{"compound": "zinc-blende BP", "space_group": "#216", "system": "+2.25% (001) biaxial strain, out-of-plane dimension fixed", "method": "GW (G₀W₀@PBEsol)", "calculated direct band gap [eV]": 4.010, "observed": "BP (F-43m): smallest direct gap 4.25 eV (film, photo- and electroreflectance)"}
{"compound": "hexagonal Cs2Mg3N2Se", "space_group": "#191", "method": "HSE06@PBE", "calculated direct band gap [eV]": 0.902}
{"compound": "Pb4S3Se", "space_group": "R-3m", "method": "DFT (PBE)", "calculated direct band gap [eV]": 0.279}
{"compound": "rhombohedral Mg2CdZn2O5", "space_group": "#160", "system": "-3% [0001] uniaxial strain", "method": "HSE06 hybrid DFT", "calculated direct band gap [eV]": 2.149}
{"compound": "orthorhombic ordered Cd0.8Zn0.2Te", "space_group": "#44", "system": "biaxially strained by -1% in the (001) plane", "method": "GLLB-SC", "calculated direct band gap [eV]": 1.364, "observed": "Cd0.8Zn0.2Te (alloy, F-43m): optical gap 1.57 eV (300 K, transmission cut-on energy, optical transmission)"}
{"compound": "perovskite CsCdF3", "system": "biaxially strained by -2% in the (001) plane", "method": "TPSS", "calculated direct band gap [eV]": 4.932}
{"compound": "monoclinic Hf2ZrTiO8", "space_group": "#12", "method": "r2SCAN0", "calculated direct band gap [eV]": 5.079}
{"compound": "tetragonal ordered Sn0.2Si0.8C", "space_group": "#119", "system": "[100], [001] shear strain component = +1.8%", "method": "GFN1-xTB (tight binding)", "calculated direct band gap [eV]": 2.141}